Simulation summary

compound, symmetry, case, theory, atomic volume [A^3/atom], measured
CSe2, P42/mnm, at 0.5 GPa, PBEsol+D3(BJ), 24.8, -
AlB2-type yttrium diboride, -, -, rMS-RPBEl, 12.2, volume 11.98 Å³/atom (diffraction)
ZrCo2Ge3, I4/mmm, -, GGA-PBEsol, 14.9, -
silver metavanadate, "R-3, No. 148", -, GGA-PBEsol, 11.6, AgVO3 (C2/c): volume 14.08 Å³/atom (diffraction)
WAl5, "R32, No. 155", -, PET-OMAD-S (machine-learned potential), 15.2, -
Ti4PtNiAl6, "Imm2, No. 44", +0.5% biaxial strain in the (001) plane, HSE06 hybrid DFT, 15.1, -
GaMnRh2, "P4/mmm, No. 123", -, GGA-PBEsol, 13.3, -
CrCo3, "Pmmm, No. 47", -, MACE-MPA-0 (machine-learned potential), 10.8, -
Mn2Pd4InPb, "R-3m, No. 166", -, MACE-MPA-0 (machine-learned potential), 17.0, -
In5As2Sb3, "R3m, No. 160", -, GGA-PBEsol, 32.1, -
wurtzite lithium bromide, "P63mc, No. 186", at 3 GPa, GGA-PBEsol, 21.9, LiBr (Fm-3m) at ambient pressure: volume 20.81 Å³/atom (diffraction)
Ni3Zn2Sn, "P-3m1, No. 164", -, r2SCAN meta-GGA, 12.9, -